Computed values

tetragonal copper gallium aluminum telluride (CuGa4AlTe8) (P-42m), -1.5% uniaxial strain along [001]; r²SCAN; median energy of the optical transitions 3.869 eV; energy relative to the unstrained cell 0.913 meV/atom; uniaxial stress, positive in tension -0.620 GPa
tetragonal Co-Ni-Al compound CoNiAl2 (P4/mmm); SevenNet-0 (machine-learned potential) (remark: without LO-TO splitting); top optical phonon 312 cm-1
cubic Co-Ga compound Co3Ga (Fm-3m); GGA-PBEsol; energy of formation -0.09 eV/atom
tetragonal manganese cobalt niobium silicide (MnCoNbSi2) (I-4m2); DFT-LDA (remark: not the ground state); theoretical band gap 0.00 eV
CO2-III (Cmce); HSE06+D3 (remark: without LO-TO splitting); top optical phonon 2453 cm-1; vs observed: CO2 (alpha-CO2 (cubic), Pa-3): highest zone-centre phonon 2344 cm⁻¹ (film, 65 K, infrared transmission spectroscopy)
Cs2MnF4 (I4/mmm); HSE; lattice constant a 4.367 Å; lattice constant c 14.80 Å; density 4.669 g/cm³; mean distance to the nearest neighbour 2.401 Å; vs observed: a = 4.31, c = 14.63 Å (tetragonal, high-temperature form, X-ray powder diffraction)
tetragonal Ti-Pt compound TiPt7 (I4/mmm), -0.5% biaxial strain in the (001) plane; r²SCAN; lattice constant a 3.914 Å; lattice constant c 15.84 Å; density 19.35 g/cm³; mean distance to the nearest neighbour 2.740 Å; shortest distance from Ti to its first shell of neighbours 2.730 Å; longest distance from Ti to its first shell of neighbours 2.767 Å
monoclinic mercury manganese chloride (HgMnCl6) (C2/m); r²SCAN+rVV10; hole mass (harmonic mean over directions) 1.066 m_e; largest spin moment on one atom 3.061 μB
tetragonal scandium indium gallium nitride (Sc4In2GaN7) (I4mm), +1.6% uniaxial strain along [001]; r²SCAN; volume 11.7 Å³/atom
indium phosphide (InP), +6.75% shear strain between [001] and [110]; optB86b-vdW; energy relative to the unstrained cell 15.12 meV/atom; shear stress 2.757 GPa
monoclinic Ca2ZnNSb (P21/m), +1% biaxial strain in the (100) plane, other dimensions held; SCAN0; theoretical smallest direct gap 2.261 eV
orthorhombic Ti-Pd-Ag-Ga compound Ti2PdAgGa4 (Amm2); MGGAC; density of states within about 0.2 eV of the Fermi level 0.638 states/eV per atom